Task: estimate the LDA result for WTi₂ReS₈ (P6̄m2).
Answer: highest spin magnetic moment among all atomic sites 0.000 Bohr magnetons

Q: What does PET-MAD-S 1.6 (machine-learned potential) give for Al₄PAs₂Sb (P3m1)?
A: The elastic constant C44 is 31.60 GPa, the VRH Poisson's ratio is 0.264, the Vickers hardness H_V from an empirical formula is 5.564 GPa, the isotropic aggregate V_P is 5.672 km s⁻¹, the transverse acoustic velocity v_T in polycrystalline form is 3.212 km s⁻¹ and the Debye temperature from elastic constants is 369.4 K.

Q: What does PBEsol give for MgTiO₃ (P4mm) (remark: doubtful: two programs disagree under PBEsol)?
A: The birefringence (n_e − n_o) is -0.065.

Q: What does r²SCAN give for Zr3Ti5Si8 (Pmm2) (at 4 GPa)?
A: The atomic volume is 15.5 Å³/atom.

Task: estimate the PBE+D3(BJ) result for ordered InP₀.₇₅As₀.₂₅ (R3m) (+1% equibiaxial strain in (0001)).
Answer: energy difference ΔE with respect to the unstrained lattice 2.099 meV/atom and mean in-plane stress (negative in compression) 1.246 GPa

Q: What does PBEsol give for Ge₃C (P4̄m2)?
A: The atomic volume is 16.8 Å³/atom.

Task: estimate the PW91 result for EuTiO3 (Pm-3m).
Answer: total magnetic moment per atom 1.40 μ_B/atom
When EuTiO3 (perovskite, slightly tetragonal at low temperature, I4/mcm) is measured, the saturation moment per atom is 1.346 μB (powder, SQUID magnetometry).

Task: estimate the r²SCAN result for layered hexagonal AlN (+0.75% equibiaxial strain in (101̄0)).
Answer: static dielectric constant 27.2
In the lab, unstrained AlN (wurtzite, P63mc) shows a static permittivity of 9.14 (quoted from earlier experiment).

Q: What does r²SCAN+D3(BJ) give for SbGaSe₂Te (C2/m) (+2% equibiaxial strain in (100))?
A: The longest Se–X distance (X = first-shell neighbor) is 2.828 Å and the strain perpendicular to the (100) plane is -2.135 %.

Q: What does PBEsol give for A-type Nd₂O₃ (+0.5% equibiaxial strain in (0001))?
A: The total magnetic moment per atom is 1.20 μ_B/atom.

Q: What does PBEsol give for CuPt-ordered InAs₀.₅Sb₀.₅ (+0.5% equibiaxial strain in (101̄0))?
A: The length of lattice vector c is 21.99 Å, the density is 5.600 g cm⁻³, the mean nearest-neighbour distance is 2.691 Å, the minimum first-shell coordination distance d_min of In is 2.644 Å, the longest In–X distance (X = first-shell neighbor) is 2.832 Å and the strain perpendicular to the (101̄0) plane is -0.399 %.

Q: What does PBE give for IrCu (P4/mmm) (using the NiCu cell parameters)?
A: The density of states N(E) averaged over approximately E_F ± 0.2 eV is 1.115 states/eV per atom and the average electron speed at the Fermi level is 4.483 10⁵ m/s.